Within G0W0 with spin-orbit coupling, monoclinic RhTeI (C2/m) is found to have a calculated bandgap of 1.0 eV. KNaNb2O6 (R3) was studied in r2SCANh, where its calculated bandgap equals 5.3 eV. tetragonal TaBi4O8Cl (P4/mmm) was studied in HSE06, where its calculated bandgap equals 2.5 eV. hexagonal bismuth chloride (BiCl3) (P6_3) was studied in HSE06, where its calculated bandgap equals 4.2 eV. Within r2SCAN, Mg3Ni2Cu3Sb3 (P3m1) is found to have a calculated bandgap of 0.0 eV. Within PBE0, tetragonal ScLiK2Sb2 (P-4m2) is found to have a calculated bandgap of 2.5 eV. Within HSE06, monoclinic Bi2LiSbO6 (C2/c) is found to have a calculated bandgap of 4.4 eV. tetragonal AgKSe (P4/nmm) was studied in HSEsol, where its calculated bandgap equals 1.3 eV. Within HSE06, PdPtBr4 (P-1) is found to have a calculated bandgap of 1.9 eV. Within HSE06, vysotskite (palladium sulfide) is found to have a calculated bandgap of 0.8 eV. Experiment gives PdS (P42/m) an optical gap of 1.6 eV (at an unstated temperature). Within HSE06, tetragonal Ba7O12 (I4/mmm) is found to have a calculated bandgap of 2.8 eV. KTiF4 (P4/mmm) was studied in r2SCAN+U, where its calculated bandgap equals 2.0 eV. Within r2SCAN+rVV10, Rb2Li4O3 (C2/m) is found to have a calculated bandgap of 2.2 eV. Within HSE06, cubic PbPtTh (F-43m) is found to have a calculated bandgap of 0.5 eV. tetragonal SnIn2CdNa (P4/nmm) was studied in r2SCAN, where its calculated bandgap equals 0.0 eV. Within HSE06, monoclinic InCu2NaI6 (C2/m) is found to have a calculated bandgap of 0.6 eV. Within r2SCAN+rVV10, Nb2C (P-3m1) is found to have a calculated bandgap of 0.0 eV. Experimentally, NbC0.5 (alloy, orthorhombic) has a band gap of 0 eV (a metal, no gap). orthorhombic cobalt oxyfluoride (CoOF) (Pnma) (without spin polarization) was studied in r2SCAN+U, where its calculated bandgap equals 1.6 eV. Within r2SCAN+U, monoclinic FeS2O6F2 (C2) is found to have a calculated bandgap of 3.4 eV. Within HSE06, trigonal Al2SiCN2 (P3m1) is found to have a calculated bandgap of 4.1 eV. monoclinic CdNH3I2 (Cm) was studied in HSE06, where its calculated bandgap equals 3.2 eV. Within HSE06, LaLuO3 (R3c) is found to have a calculated bandgap of 5.8 eV. In the lab, LaLuO3 (Pnma) shows an optical gap of 5.6 eV (at an unstated temperature, on a single crystal). Within r2SCAN, monoclinic ordered CuFeTe0.5S1.5 (C2) is found to have a calculated bandgap of 0.3 eV. Within HSE06, monoclinic AuAgNa2S2 (C2/c) is found to have a calculated bandgap of 3.1 eV.